Calculated properties

Formula, Symmetry, Case, measured, Theory, Remark, Result
ordered Zr0.25Ti0.75O2, "Cm, No. 8", +1% uniaxial strain along [100], -, PW91, -, "energy relative to the unstrained cell 0.349 meV/atom; uniaxial stress, positive in tension 0.874 GPa"
FeCo2CSn, "P4/mmm, No. 123", -, -, MACE-MPA-0 (machine-learned potential), -, elastic constant C44 81.18 GPa
marshite (cuprous iodide), -, -, band gap = 2.95 eV, GW (G0W0@PBE), -, calculated band gap 1.81 eV
rock-salt titanium mononitride, "Fm-3m, No. 225", -, C44 = 170 GPa (cubic), PBE, -, elastic constant C44 163.2 GPa
tetragonal iron monotelluride, -, -, FeTe (P63/mmc): volume = 17.67 Å³/atom (diffraction), r2SCAN+rVV10, doubtful, volume 22.3 Å³ per atom
Cu2AuAl, Fm-3m, -, -, EAM (force field), without LO-TO splitting, top optical phonon 237 cm⁻¹
Sr4IrMnO8, P4/mmm, -, -, r2SCAN, -, largest spin moment on one atom 3.160 μB
ordered CaTe0.5Se0.5, "P4mm, No. 99", P4mm order with 33% unlike pairs, -, PBEsol, -, density 4.192 g/cm³; mean distance to the nearest neighbour 2.979 Å; lattice constant a 4.320 Å; lattice constant c 24.34 Å